crystal, space group, theory, V/N [Å^3/atom], observed
tetragonal YOF, P4/nmm, r2SCAN, 13.3, YOF (R-3m): volume 13.10 Å³/atom (diffraction)
Nd₁₂Al₃Zr₂N₁₂, P-3m1, r2SCAN, 17.3, -
CaCu₅RuV₆O₂₃, P2₁, r²SCAN+U+rVV10, 12.4, -
ZrGeO₃, R-3, r2SCAN, 16.5, -
Ti₂RuIr₂Ge₂, I-42d, r2SCAN, 15.3, -
Ga₂GeS, I-42d, r²SCAN+rVV10, 21.8, -
realgar (As₄S₄), -, r²SCAN+rVV10, 25.0, "volume 24.91 Å³/atom (293 K, diffraction)"
Ir₃Te₆S₂, R-3, r2SCAN, 22.6, -
ThTc, Cmcm, r2SCAN, 23.1, -
Ca₄Sc₇HfZr₄AsS₂₃, P1, r²SCAN+rVV10, 23.3, -
Mg2NiN2, R-3m, r²SCAN+rVV10, 13.2, -
2Ha-TaSe₂, -, r²SCAN+rVV10, 22.3, volume 21.58 Å³/atom (diffraction)
ordered W₀.₆Mo₀.₄O₃, R3c, r²SCAN+U+rVV10, 12.8, -
Nb, P6/mmm, r2SCAN, 18.6, Nb (Im-3m): volume 18.07 Å³/atom (diffraction)
Mg₂ZnBN₃, P6₃/mmc, r2SCAN, 12.1, -
Cs₂SrSb₄O₁₂, R-3, r²SCAN+rVV10, 16.8, -